Task: estimate the LDA result for rock salt KI (at 1.5 gigapascals).
Answer: calculated minimum direct band gap 4.144 eV
Measurements on KI (B1 (NaCl-type), Fm-3m) at ambient pressure find a band gap of 6.2 eV.

Q: What does PBE give for MnNi2 [I4/mmm] (constrained to the VNi2 lattice)?
A: The near-Fermi-level density of states (DOS, window half-width ≈ 0.2 eV) is 1.471 states/eV per atom, the average electron speed at the Fermi level is 2.181 10⁵ m/s, the spin polarisation near the Fermi level is 44.16 % and the largest on-site spin moment is 2.845 μ_B.

Q: What does TPSS give for CsYOS [Pmm2]?
A: The directionally averaged hole effective mass (harmonic mean) is 0.924 m_e.

Q: What does SevenNet-0 (machine-learned potential) give for ordered Sn0.125Ge0.875 [P3m1] (ε_biax = +1.5% in the (0001) plane)?
A: The ΔE vs. the undeformed cell is 1.786 meV/atom and the average in-plane normal stress (+ tensile, − compressive) is 0.793 GPa.

Task: estimate the PBE result for Nb3V3Mn2 [R3m].
Answer: volume 14.4 Å³/atom

Task: estimate the SCAN result for In3NSb2 [Immm].
Answer: volume 23.3 Å³/atom

Q: What does PBE give for AgAlB4C4 [P2/m] (-0.5% [001] uniaxial strain)?
A: The ΔE vs. the undeformed cell is 0.164 meV/atom and the axial stress under uniaxial loading (tensile positive) is -0.546 GPa.

Task: estimate the vdW-DF2 result for tetragonal PbO.
Answer: volume 24.2 Å³/atom
As measured, it has a volume of 19.68 Å³/atom (77 K, diffraction).

Q: What does LDA give for CoNiSi2 [P4/mmm] (ε_biax = -3.6% in the (100) plane)?
A: The volume is 10.4 Å³/atom.

Task: estimate the MACE-MPA-0 (machine-learned potential) result for MgSnO2 [P21/m] (remark: doubtful: it includes the strain energy of another functional's geometry).
Answer: formation energy from the elements -1.94 eV per atom

Task: estimate the PBEsol result for ScHfIr4 [F-43m].
Answer: formation energy from the elements -0.68 eV per atom

Q: What does LDA give for CoFePt2Ni4 [Pmmm]?
A: The formation energy from the elements is -0.07 eV per atom.

Task: estimate the LDA result for HgBeS2 [P3m1].
Answer: electron band mass 0.12 m_e

Task: estimate the HSE06 result for HfZr2TiO8 [C222].
Answer: calculated Eg 4.52 eV

Task: estimate the r²SCAN result for PbCaHf2O6 [P4/mmm] (remark: doubtful).
Answer: directionally averaged hole effective mass (harmonic mean) 1.907 m_e

Q: What does PBE give for Ga5AlN6 [P3m1] (-3.6% biaxial strain in the (10-10) plane, other dimensions held)?
A: The low-frequency dielectric constant is 9.5.

Q: What does PBEsol give for Mg2AsCl [P3m1] (ε_biax = -1.2% in the (0001) plane)?
A: The lowest zone-center optical phonon frequency (negative if imaginary) is 75.08 cm⁻¹.

Task: estimate the PBEsol result for ZrW3O8 [P1] (constrained to the Hf3ZrO8 lattice).
Answer: near-Fermi-level density of states (DOS, window half-width ≈ 0.4 eV) 0.586 states/eV per atom

Q: What does PBEsol give for CdZn2S2Se [Imm2]?
A: The lowest zone-center optical phonon frequency (negative if imaginary) is 56.49 cm⁻¹.

Q: What does HSE06@PBE give for La2O3 [P6/mmm]?
A: The calculated Eg is 3.09 eV.
Measurements on La2O3 (P-3m1) find a band gap of 5.4 eV.

Task: estimate the r²SCAN result for ZnSnPAs [Pmm2] (+1% uniaxial strain along [010]).
Answer: lowest zone-center optical phonon frequency (negative if imaginary) 72.29 cm⁻¹

Task: estimate the SevenNet-0+D3(BJ) (machine-learned potential) result for Ga4P2AsSb [Pmm2].
Answer: formation energy from the elements -0.28 eV per atom

Q: What does PBEsol give for ZnCdAl4Se8 [C2] (remark: doubtful)?
A: The directionally averaged hole effective mass (harmonic mean) is 0.405 m_e.

Task: estimate the r²SCAN result for Sc5InN6 [Cmmm] (ε_biax = +2% in the (100) plane).
Answer: average in-plane normal stress (+ tensile, − compressive) 7.489 GPa

Task: estimate the PBEsol result for CaNiZn [Imma] (at 3 gigapascals).
Answer: near-Fermi-level density of states (DOS, window half-width ≈ 0.2 eV) 0.620 states/eV per atom

Q: What does PBEsol give for AlBN2 [P-4m2]?
A: The electron band mass is 0.42 m_e.

Task: estimate the r²SCAN result for CaMnSb2 [I4/mmm] (at 8 gigapascals).
Answer: theoretical density 6.194 g/cm3, average nearest-neighbor distance 2.872 Å and average distance from the Ca site to its 12 nearest neighbors 3.269 Å
In experiments on CaMnSb2 (SrZnSb2 type, Pnma) at ambient pressure, the density is 5.43 g/cm³ (single crystal, X-ray density, X-ray diffraction).

Q: What does r²SCAN give for ordered Hf0.4Ti0.6N [Immm] (ε_biax = +1.6% in the (001) plane) (remark: doubtful)?
A: The ΔE vs. the undeformed cell is 8.932 meV/atom.

Q: What does PBE give for an isolated sheet of HfNBr?
A: The electron affinity is 4.05 eV.

Q: What does GFN1-xTB (tight binding) give for ordered Al0.75Ga0.25As [P3m1]?
A: The bulk modulus B is 65 GPa.

Q: What does PBEsol give for rutile (TiO2) (+2% [001] uniaxial strain)?
A: The strain averaged over the two transverse directions is -0.683 %.

Task: estimate the rev-vdW-DF2 result for β-GeBr4 (ε_biax = +1.5% in the (001) plane).
Answer: ΔE vs. the undeformed cell 0.629 meV/atom and average in-plane normal stress (+ tensile, − compressive) 0.191 GPa